Simulation summary

At the PBEsol level, Ta2Si3 [C2/m] shows an atomic volume of 14.9 Å^3/atom.
According to PET-MAD-S 1.6 (machine-learned potential), monoclinic Ca2Sn4Se3S3 [P2/m] (1/1 superlattice) has an atomic volume of 25.9 Å^3/atom.
At the HSE12s level, rhombohedral Sc2AsS [R-3m] shows an atomic volume of 18.9 Å^3/atom.
When InSb (F-43m) is measured, the volume is 33.85 Å³/atom (diffraction). At the PET-OMAD-S (machine-learned potential) level, tetragonal indium(III) antimonide (InSb) [P4/nmm] shows an atomic volume of 27.6 Å^3/atom.
At the rev-vdW-DF2 level, rhombohedral SbGaSe2Te [R3m] shows an atomic volume of 28.6 Å^3/atom.
According to PBEsol, trigonal BaPb2 [P-3m1] has an atomic volume of 36.5 Å^3/atom.
According to WC, hexagonal Au2InSn [P-6m2] (1/1 superlattice) has an atomic volume of 22.4 Å^3/atom.
According to PBEsol, cubic LaZrMn4 [F-43m] (1/1 superlattice) has an atomic volume of 15.2 Å^3/atom.
As measured, V2B3 (Cmcm) has a volume of 8.41 Å³/atom (diffraction). According to HSE06, V2B3 [Cmcm] has an atomic volume of 8.1 Å^3/atom.
Measurements on Nb3Si (Pm-3m) find a volume of 18.79 Å³/atom (diffraction). At the PBEsol level, A15 Nb3Si [Pm-3n] shows an atomic volume of 16.1 Å^3/atom.
According to MACE-MPA-0 (machine-learned potential), tetragonal Nb2Fe [I4/mmm] has an atomic volume of 15.8 Å^3/atom.
In the lab, ZnO (P63mc) shows a volume of 11.90 Å³/atom (298 K, diffraction). According to optB86b-vdW, zinc(II) oxide (ZnO) has an atomic volume of 12.1 Å^3/atom.